## MgNbNi2 (P4/mmm)
PET-OMat-S (machine-learned potential) results
volume: 14.2 Å³/atom

## Heusler TaNi₂Ga
DFT-LDA results
volume: 12.5 Å³/atom
experimental value: volume 13.05 Å³/atom (diffraction)

## BaTiWO₆ (P312)
DFT (PBEsol) results
volume: 14.6 Å³/atom

## RhSn (P6₃/mmc)
SCAN results
volume: 18.9 Å³/atom
experimental value: RhSn (P213): volume 16.90 Å³/atom (diffraction)

## Ge₃Sn₃Se₂Te₄ (C2/m)
HSE06 hybrid DFT results
volume: 28.3 Å³/atom

## MgZnO₂ (P4̄m2), P = 10 GPa
DFT (PBEsol) results
volume: 11.1 Å³/atom

## PbB2O3F2 (P31m)
r2SCAN+rVV10 results
volume: 10.2 Å³/atom

## CuGaW2O6 (R3)
HSEsol+SOC results
volume: 10.2 Å³/atom

## Ge3PbC4 (Pm)
GFN1-xTB (tight binding) results
volume: 15.2 Å³/atom

## AuCu (P6̄m2)
LAK results
volume: 16.0 Å³/atom
experimental value: AuCu (P4/mmm): volume 14.39 Å³/atom (diffraction)

## TaAl2 (Cmmm)
DFT-LDA results
volume: 15.5 Å³/atom

## Hf₃ZrB₂S₂ (P3m1)
DFT (PBEsol) results
volume: 15.6 Å³/atom

## TiZrGe (P4/nmm)
TM results
volume: 18.1 Å³/atom

## SnTi₃S₈ (C2/m)
GFN1-xTB (tight binding) results
remark: doubtful: it relaxed to a cell whose proportions differ from the given one's by over 8%
volume: 16.9 Å³/atom

## In2Ga2N3As (Pmm2)
HSE06 hybrid DFT results
volume: 15.8 Å³/atom

## HgHCl (P1)
rVV10 results
volume: 23.1 Å³/atom